DFT results

| compound | space group | theory | remark | formation energy [eV per atom] | measured |
|---|---|---|---|---|---|
| intermetallic CaAuCu | Imm2, #44 | AM05 | doubtful: it includes the strain energy of another functional's geometry | -0.4 | - |
| intermetallic Cr3Bi2 | R-3m, #166 | r²SCAN | - | 0.6 | - |
| IrAl | P4/mmm | r²SCAN | - | -1.1 | IrAl (Pm-3m): formation enthalpy -0.9613 eV/atom (powder, direct synthesis calorimetry) |
| SnHfO3 | R3m | LDA | - | -2.9 | - |